## AlPd2Mg2 (space group I4/mmm)
r2SCAN results
theoretical bandgap: 0.00 eV

## Zr6Mo12O47Te (space group Cm)
r²SCAN+rVV10 results
formation energy from the elements: -2.47 eV per atom

## (0001)-oriented Hg4Ti2N surface (space group P-3m1)
r2SCAN results
surface energy per unit area: 0.32 J/m²

## Rb6CuZnNb3Te12 (space group P-1)
r²SCAN+rVV10 results
cell volume per atom: 38.2 A^3/atom

## CuV2O6 (space group P21/c)
r²SCAN+U results
cell volume per atom: 11.6 A^3/atom

## alpha-ZnP2O6 (space group C2/c)
HSE06 results
formation energy from the elements: -2.15 eV per atom
experiment: ZnP2O6 (phase not stated): formation enthalpy = -497.9 kcal/mol, or -2.399 eV/atom (single crystal, 298.15 K)

## V2CrTe3 (space group Cmcm)
r²SCAN+rVV10 results
volumetric mass density: 6.53 g/cm3
E_compound − E_competing phases: 45 meV per atom
E_coh per atom: 4.03 eV per atom
density of states at the Fermi level: 0.15 per eV per atom

## Mo6La3PbO24 (space group P1)
r²SCANh results
theoretical smallest direct band-gap energy E_g,dir: 2.16 eV
theoretical E_g^SOC: 2.14 eV

## GeAs (space group C2/m)
HSE06 results
theoretical bandgap: 1.46 eV
experiment: band gap = 0.8 eV (monoclinic layered, single crystal, 77 K, scanning tunnelling spectroscopy)

## Sn3Pt4Th6 (space group I4/mcm)
r2SCAN results
magnetic moment per atom: 0.00 μ_B/atom

## cubic BaFeO3 (space group Pm-3m)
r²SCAN+U results
modulus of rigidity: 94 GPa
Young's modulus (Y): 234 GPa

## Hg3SeS2 (space group Cc)
r²SCAN+rVV10 results
elongation of the Wulff shape: 1.05
Wulff shape flatness: 1.01
percentage of total facet area from the dominant form in the equilibrium morphology: 29 %
Wulff-averaged surface energy: 0.35 J/m²
formation energy at a particle size of 5 nm: -0.132 eV per atom
sphericity of the Wulff shape: 0.92